Simulation summary

We ran GGA-PBEsol on La2AuCuSe4 [Pma2, #28] (-3.6% biaxial strain in the (001) plane) and found that its volume is 22.7 Å³/atom.

When ordered Ge0.5Si0.5O2 [Cmmm, #65] (+3% uniaxial strain along [010], other dimensions held) is calculated with r²SCAN (remark: doubtful: it includes the strain energy of another functional's geometry), the energy relative to the unstrained cell is 14.53 meV/atom.

When CoPtPd2Si4 [Pm] (+1.5% uniaxial strain along [001], other dimensions held) is calculated with WC, the density of states within about 0.2 eV of the Fermi level is 0.276 states/eV per atom.

We ran mBJ on NaSbSeTe [P3m1, #156] and found that its mean electron mass is 0.17 m_e.

When manganese telluride [Fm-3m, #225] (+0.5% biaxial strain in the (111) plane) is calculated with SevenNet-0 (machine-learned potential) (remark: not the ground state), the energy relative to the unstrained cell is 0.229 meV/atom and the mean in-plane stress, positive in tension is 0.312 GPa.

When Pb3GeS4 [P4/mmm, #123] is calculated with GGA-PBEsol, the volume is 24.2 Å³/atom.

When 3C-silicon carbide [F-43m, #216] is calculated with rSCAN, the volume is 10.3 Å³/atom. When SiC (F-43m) is measured, the volume is 10.35 Å³/atom (diffraction).

We ran r2SCAN+rVV10 on niobium pentoxide [I4/mmm, #139] and found that its theoretical smallest direct gap is 1.419 eV. In the lab, Nb2O5 (orthorhombic, Pbam) shows a band gap of 3.5 eV.

We ran GGA-PBE on Ag2MnSn [Fm-3m, #225] (remark: without LO-TO splitting) and found that its top optical phonon is 133 cm-1.

When W2MoSi6 [C2/m, #12] (+1.5% biaxial strain in the (001) plane) is calculated with GGA-PBEsol, the density of states within about 0.2 eV of the Fermi level is 0.101 states/eV per atom, the energy relative to the unstrained cell is 9.671 meV/atom and the mean in-plane stress, positive in tension is 7.543 GPa.

When a two-dimensional structure of PdNb2S4Se2 is calculated with GGA-PBE, the density of states within about 0.2 eV of the Fermi level is 0.170 states/eV per atom.

We ran PBE+D3(BJ) on ordered GaSe0.5S0.5 [P6_3mc, #186] (-1% uniaxial strain along [1-100]) (remark: doubtful) and found that its static permittivity is 9.5.

When WMoIrCu [Pmm2] is calculated with LAK, the density of states within about 0.2 eV of the Fermi level is 0.599 states/eV per atom and the mean Fermi velocity is 4.401 10⁵ m/s.

When TaNb2Co3 [P4/mmm, #123] (spins alternating (100) planes) is calculated with GGA-PBEsol, the density is 11.05 g/cm³ and the mean distance to the nearest neighbour is 2.641 Å.

When B1 scandium nitride is calculated with r²SCAN, the theoretical band gap is 0.33 eV. Experiment gives ScN (Fm-3m) a band gap of 0.9 eV.

When VO2Br [P4/mmm, #123] is calculated with GGA-PBEsol, the density of states within about 0.2 eV of the Fermi level is 0.247 states/eV per atom and the mean Fermi velocity is 2.910 10⁵ m/s.